First-principles data

B4CaO7 (space group Cmcm) was studied in SevenNet-0 (machine-learned potential), where its volume equals 8.5 Å³/atom. B4GaP5 (space group R3m) was studied in GFN1-xTB (tight binding), where its volume equals 13.9 Å³/atom. Cu4PdSr (space group P-6m2) was studied in r2SCAN meta-GGA, where its formation energy equals -0.20 eV/atom. Ag2CoCu3 (space group P3m1) was studied in r2SCAN meta-GGA, where its formation energy equals 0.21 eV/atom. Within DD-RSH-CAM, LaCuO2 (space group P63/mmc) is found to have a theoretical band gap of 4.80 eV. RuV10 (space group C2/m) (+2% biaxial strain parallel to (001), zero out-of-plane strain) was studied in DFT (PBEsol), where its density of states within about 0.4 eV of the Fermi level equals 1.320 states/eV per atom, its energy relative to the unstrained cell equals 14.12 meV/atom and its mean in-plane stress, positive in tension equals 8.261 GPa. Co3IrY2 (space group R-3m) was studied in PET-OMat-S (machine-learned potential), where its formation energy equals -0.39 eV/atom. As measured, unstrained BiSbSe2Te (alloy, R-3m) has a band gap of 0.16 eV (300 K, onset of infrared transmittance). Within r2SCAN+rVV10, BiSbSe2Te (space group P3m1) (lattice parameters set to InSbSe2Te values) is found to have a theoretical smallest direct gap of 0.554 eV. Measurements on CoPd3 (phase not stated) find a saturation moment per atom of 0.85 μB (extrapolated to 0 K and infinite field, magnetic induction). CoPd3 (space group P63/mmc) was studied in PBEsol+SOC, where its net magnetic moment equals 0.78 μB/atom. Within HSE06 hybrid DFT, Cd4Ga6O12S (space group I-43m) is found to have a theoretical smallest direct gap of 3.535 eV and a median energy of the optical transitions of 9.829 eV. Ba3ZnTaNbO9 (space group P3m1) was studied in DFT (PBEsol), where its mean electron effective mass equals 0.87 m_e. Ni4PdPt2 (space group C2/m) (ISPIN = 1) was studied in DFT-LDA, where its density of states within about 0.4 eV of the Fermi level equals 2.043 states/eV per atom. Within PET-OMat-S (machine-learned potential), Al5CuIrNb (space group P3m1) is found to have a formation energy of -0.37 eV/atom. InGa4AlN6 (space group P3) (-1.5% uniaxial strain along [0001]) was studied in r2SCAN meta-GGA, where its volume equals 11.8 Å³/atom. NbO12P6 (space group R-3) (biaxial ε_∥ = -1.2%, (0001) plane) was studied in DFT-LDA, where its theoretical band gap equals 0.00 eV. When BeLiP (P4/nmm) is measured, the volume is 13.15 Å³/atom (diffraction). BeLiP (space group P63/mmc) was studied in DFT-LDA, where its volume equals 13.2 Å³/atom. CoMn2Pt5 (space group P3m1) (+3% biaxial strain parallel to (0001), zero out-of-plane strain) was studied in MS0, where its density of states within about 0.2 eV of the Fermi level equals 0.731 states/eV per atom, its spin polarisation near the Fermi level equals 27.87 % and its largest spin moment on one atom equals 4.048 μB. N5Nb4Ta (space group R-3m) (pressurized to 6 GPa) was studied in DFT-LDA, where its density of states within about 0.2 eV of the Fermi level equals 0.462 states/eV per atom. Within HSE12s+SOC, MoOs3 (space group Pmmn) is found to have a density of states within about 0.2 eV of the Fermi level of 0.685 states/eV per atom. Within evGW0@r2SCAN, O2S (space group Aea2) (pressurized to 0.5 GPa) is found to have a theoretical band gap of 7.14 eV. Br2CsCuI (space group I4/mmm) was studied in r2SCAN meta-GGA (remark: doubtful: the cell is unstable against strain in DFT), where its elastic constant C11 equals 31.16 GPa, its elastic constant C12 equals 5.24 GPa, its elastic constant C13 equals 4.43 GPa, its elastic constant C33 equals 28.18 GPa and its elastic constant C44 equals 5.31 GPa. Within HSE06+D3, Ca2PbBr6 (space group P-31m) is found to have a density of 4.071 g/cm³, a mean distance to the nearest neighbour of 2.928 Å, a lattice constant a of 7.505 Å, a lattice constant c of 6.412 Å and a mean distance from the Br site to its 3 nearest neighbours of 2.954 Å. Within DD-RSH-CAM, LiO6Ti2Y (space group R3) is found to have a theoretical smallest direct gap of 5.976 eV. Within PET-OMat-S (machine-learned potential), Fe13Ga3 (space group Amm2) is found to have a volume of 12.0 Å³/atom. HgZnSSe (space group R3m) was studied in DFT-LDA, where its shear modulus (Hill average) equals 21.26 GPa, its Young's modulus (Hill average) equals 57.57 GPa, its elastic constant C11 equals 93.02 GPa, its elastic constant C12 equals 46.06 GPa, its elastic constant C13 equals 49.58 GPa and its elastic constant C33 equals 122.4 GPa. Within DFT (PBEsol), CoCuO7Sb2 (space group C2) (pressurized to 8 GPa) is found to have a density of states within about 0.4 eV of the Fermi level of 0.463 states/eV per atom, a spin polarisation near the Fermi level of -36.60 % and a largest spin moment on one atom of 1.500 μB. Within r2SCAN meta-GGA, AuCo2Sn4 (space group R-3m) (pressurized to 10 GPa) is found to have a volume of 18.0 Å³/atom. Nb4Se3S5 (space group P3m1) was studied in r2SCAN+D3(BJ), where its theoretical band gap equals 0.00 eV. CuO6Y3 (space group P-1) was studied in MACE-MPA-0 (machine-learned potential), where its volume equals 13.4 Å³/atom. Within HSE06@PBE, Al3GaP4 (space group P-43m) is found to have a theoretical band gap of 2.31 eV. Within HSE06 hybrid DFT, HfPdCu (space group I4mm) is found to have a theoretical band gap of 0.00 eV. C2H10N2O5 (space group P21212) was studied in HSE06+D3, where its theoretical band gap equals 5.13 eV.